First-principles data

B3LYP run on B27 FeB finished: spin moment of Fe = 2.88 μB; vs observed: ordered moment = 1.1 μB (for Fe, 4 K, magnetisation)
RPBE run on L12 FeNi3 (space group Pm-3m) finished: spin moment of Fe = 2.98 μB, spin moment of Ni = 0.70 μB; vs observed: ordered moment = 2.75 μB (for Fe, neutron diffraction), ordered moment = 0.62 μB (Cu3Au type, for Ni, ordered, neutron diffraction)
HSEsol run on orthorhombic FeLiPO4 (space group Pnma) finished: spin moment of Fe = 3.43 μB; vs observed: ordered moment = 3.93 μB (olivine, single crystal, for Fe, 10 K, single-crystal neutron diffraction)
PBEsol with its own U and V run on orthorhombic FeLaO3, on the r2SCAN+U structure finished: spin moment of Fe = 3.88 μB; vs observed: ordered moment = 4.6 μB (orthorhombic perovskite, for Fe)
vdW-DF-cx run on L12 Pd3Fe (space group Pm-3m) finished: spin moment of Fe = 3.31 μB, spin moment of Pd = 0.35 μB; vs observed: ordered moment = 3.1 μB (Cu3Au type, for Fe, atomically ordered, neutron diffraction), ordered moment = 0.51 μB (Cu3Au type, for Pd, ordered state)
r²SCAN+U+rVV10 run on lawrencite (FeCl2) finished: spin moment of Fe = 3.62 μB; vs observed: ordered moment = 4.4 μB (hexagonal, for Fe, neutron diffraction)
r²SCAN run on cubic intermetallic Fe2MnGa (space group Fm-3m) finished: spin moment of Fe = 2.63 μB, spin moment of Mn = 3.49 μB
r²SCAN run on PbFe12O19 (space group P63/mmc) finished: spin moment of Fe = 3.82 μB, spin moment of O = 0.42 μB
vdW-DF-cx run on epsilon-FeSi (space group P213) finished: spin moment of Fe = 0.00 μB
rev-vdW-DF2 run on B2 AlFe finished: spin moment of Fe = 0.70 μB; vs observed: ordered moment = 0 μB (for Fe)
LAK run on spinel Cr2FeO4 finished: spin moment of Fe = 3.32 μB, spin moment of Cr = 2.48 μB
HSEsol run on Fe3Al (space group Fm-3m) finished: spin moment of Fe = 3.06 μB; vs observed: ordered moment = 2.2 μB (for Fe, Fe_I site with eight Fe neighbours, ordered compound)
PBEsol with its own U and V run on hexagonal Fe2BP3O12 (space group P6_3/m), on the r2SCAN+U structure finished: spin moment of Fe = 3.94 μB
vdW-DF3-opt2 run on cubic lanthanum iron antimonide LaFe4Sb12 (space group Im-3) finished: spin moment of Fe = 0.29 μB
r²SCAN+U run on CaFeSi2O6 (space group C2/c) finished: spin moment of Fe = 3.48 μB
rev-vdW-DF2 run on cubic calcium iron antimonide CaFe4Sb12 (space group Im-3) finished: spin moment of Fe = 0.57 μB
revPBE run on FeTe2O5Br (space group P21/c) (remark: it relaxed far from the starting structure) finished: spin moment of Fe = 3.67 μB; vs observed: ordered moment = 4.02 μB (single crystal, for Fe, amplitude of incommensurate modulated moment, combined 1.8 K and 5 K data, neutron diffraction)
HSE06+D3 run on rutile FeF2 (space group P42/mnm) (remark: D3 may have made this false) finished: spin moment of Fe = 3.44 μB; vs observed: ordered moment = 4 μB (for Fe, 23 K)
GGA-PBE run on monoclinic FePS3 (space group C2/m) finished: spin moment of Fe = 3.26 μB; vs observed: ordered moment = 4.52 μB (monoclinic layered, single crystal, for Fe, 2 K, single-crystal neutron diffraction)
PBE+U run on orthorhombic potassium iron oxide KFeO2 (space group Pbca) finished: spin moment of Fe = 3.57 μB; vs observed: ordered moment = 3.91 μB (for Fe, neutron powder diffraction)
vdW-DF-cx run on inverse Heusler GaCoFe2 finished: spin moment of Fe = 2.56 μB, spin moment of Co = 1.06 μB
BLYP run on chalcopyrite FeAgSe2 finished: spin moment of Fe = 3.15 μB
revPBE+D3 run on cementite (Fe3C) (space group Pnma) finished: spin moment of Fe = 1.84 μB
GGA-PBE run on calcite-type FeCO3 finished: spin moment of Fe = 3.38 μB; vs observed: ordered moment = 5 μB (calcite type, for Fe, neutron diffraction)